DFT results

V2NaSe4 [P2_1/m] was studied in r2SCAN, where its formation energy equals -1.03 eV/atom.
Within PBE, CsFeSi2O6 [Fdd2] is found to have a formation energy of -2.24 eV/atom.
Mn3Ti2V3O12 [P1] was studied in r2SCAN+rVV10, where its formation energy equals -2.68 eV/atom.
Within r2SCAN+rVV10, BaHfS3 (barium hafnium sulfide) [P6_3/mmc] is found to have a formation energy of -2.10 eV/atom.
AlKTe2 [I4/mcm] was studied in HSEsol, where its formation energy equals -0.92 eV/atom.
Fe2P-type Pt2Ge [P-62m] was studied in r2SCAN, where its formation energy equals -0.36 eV/atom.
Within r2SCAN, InBr2 [I41/a] is found to have a formation energy of -0.92 eV/atom.
Within r2SCAN, LaMoO4Cl (lanthanum chloromolybdate) [Pc] is found to have a formation energy of -2.78 eV/atom.
Within r2SCAN, LSO (LSO) is found to have a formation energy of -3.62 eV/atom.
LiBAs2 [Pm] (no spin) was studied in r2SCAN, where its formation energy equals -0.24 eV/atom.
Within r2SCAN, Hf2Li2CN2 [R-3m] is found to have a formation energy of -1.26 eV/atom.
Within r2SCAN, AgSrSi3 [I4mm] is found to have a formation energy of -0.18 eV/atom.
Within r2SCAN+rVV10, GaMnCu2 [P4/nmm] is found to have a formation energy of -0.12 eV/atom.
Within r2SCAN, YbVO4 (ytterbium orthovanadate) [P4/nbm] is found to have a formation energy of -3.01 eV/atom.
Co2O5P [P4_122] was studied in r2SCAN+U, where its formation energy equals -1.82 eV/atom.
Within PBE, ZnCsAs [P6_3/mmc] is found to have a formation energy of -0.44 eV/atom.
Within r2SCAN, Al3ScY [Pmmn] is found to have a formation energy of -0.28 eV/atom.
Mo2CuTe2I [P-6m2] was studied in r2SCAN, where its formation energy equals -0.23 eV/atom.
monoclinic indium monoselenide was studied in vdW-DF3-opt2, where its formation energy equals -0.48 eV/atom. When InSe (R3m) is measured, the formation enthalpy is -118 kJ/mol, or -0.6114 eV/atom (powder, 298 K, standard enthalpy from Barin's thermochemical tables).
CaLu2Ag2S5 [C2/m] was studied in r2SCAN, where its formation energy equals -1.67 eV/atom.
AlFe4CoO8 [R3m] was studied in r2SCAN+U, where its formation energy equals -1.87 eV/atom.
BaSO3 (barium sulfite) [P2_1/m] was studied in r2SCAN+rVV10, where its formation energy equals -2.42 eV/atom. In experiments on it, the formation enthalpy is -282.6 kcal/mol (298 K).
Within r2SCAN, Hg3O2Cl2 [I2_13] is found to have a formation energy of -0.50 eV/atom.
Sr2FeRuO6 [P4/mmm] was studied in r2SCAN, where its formation energy equals -2.20 eV/atom.